Computed values

Q: What does WC give for hexagonal AsB in P63/mmc, no. 194?
A: The formation energy is 0.9 eV/atom.

Q: What does DFT-PBE give for orthorhombic BiCo5Y12 in Immm, no. 71?
A: The formation energy is -0.3 eV/atom.

Task: estimate the DFT-PBEsol result for Y4PSe3 in Pm-3m.
Answer: formation energy -1.9 eV/atom

Task: estimate the DFT-PBEsol result for trigonal Co2LaO6Y in P-3m1, no. 164 (remark: not the ground state).
Answer: formation energy -2.1 eV/atom

Q: What does DFT (r2SCAN) give for rhombohedral LiNaNb2O6 in R3, no. 146 (remark: doubtful: it includes the strain energy of another functional's geometry)?
A: The formation energy is -2.8 eV/atom.

Q: What does MACE-MPA-0 (machine-learned potential) give for orthorhombic HfO6PbSrTi in Pmmm, no. 47?
A: The formation energy is -3.0 eV/atom.

Task: estimate the DFT (LDA) result for cubic perovskite Br3KPb (remark: doubtful: it includes the strain energy of another functional's geometry).
Answer: formation energy -1.4 eV/atom

Task: estimate the WC result for CoPdNi2Si8 in Cm (remark: doubtful: it includes the strain energy of another functional's geometry).
Answer: formation energy -0.4 eV/atom

Task: estimate the AM05 result for Nb3VWC5 in R3m.
Answer: formation energy -0.5 eV/atom

Q: What does PBE+D3(BJ) give for InGaS2 in P-6m2?
A: The formation energy is -0.6 eV/atom.

Task: estimate the DFT-PBEsol result for rhombohedral Ge5Se2Te3 in R-3m, no. 166.
Answer: formation energy -0.1 eV/atom

Task: estimate the DFT-PBE result for trigonal CGa2S in P3m1, no. 156.
Answer: formation energy 0.0 eV/atom

Task: estimate the PET-OMat-S (machine-learned potential) result for cubic Cd3Nb in Pm-3m, no. 221.
Answer: formation energy 0.1 eV/atom

Task: estimate the DFT (r2SCAN) result for orthorhombic S2V in Pbcn, no. 60 (remark: doubtful: it includes the strain energy of another functional's geometry).
Answer: formation energy -0.9 eV/atom

Q: What does DFT-PBE give for LiPbSi in P63/mmc?
A: The formation energy is 0.1 eV/atom.

Task: estimate the PET-OMat-S (machine-learned potential) result for orthorhombic MoN3Ti2 in Immm, no. 71.
Answer: formation energy -1.3 eV/atom

Q: What does WC give for tetragonal BaO6PbSn2 in P4/mmm, no. 123?
A: The formation energy is -1.9 eV/atom.

Task: estimate the rVV10 result for hexagonal PbS2Zn in P63mc, no. 186.
Answer: formation energy -0.7 eV/atom

Q: What does LAK give for rhombohedral AlHf3PbZr3 in R-3, no. 148 (remark: doubtful: it includes the strain energy of another functional's geometry)?
A: The formation energy is -0.1 eV/atom.

Q: What does PET-OMat-S (machine-learned potential) give for trigonal Al5N6Sc in P3m1, no. 156?
A: The formation energy is -1.5 eV/atom.

Q: What does DFT (r2SCAN) give for trigonal C3MoNb5P3 in P3m1, no. 156?
A: The formation energy is -0.6 eV/atom.

Task: estimate the SevenNet-0 (machine-learned potential) result for 6R-CaSi2 in R-3m.
Answer: formation energy -0.4 eV/atom
Experimentally, it has a formation enthalpy of -113.4 kJ/mol, or -0.3918 eV/atom (6-layer polytype, powder, 298 K, Knudsen effusion mass spectrometry and microbalance).

Q: What does DFT (r2SCAN) give for rhombohedral HfO8Sn3 in R-3m, no. 166 (remark: doubtful: it includes the strain energy of another functional's geometry)?
A: The formation energy is -2.1 eV/atom.

Q: What does DFT (LDA) give for CoSi in Pnma?
A: The formation energy is -0.7 eV/atom.
When CoSi (P213) is measured, the formation enthalpy is -0.52 eV/atom (298 K).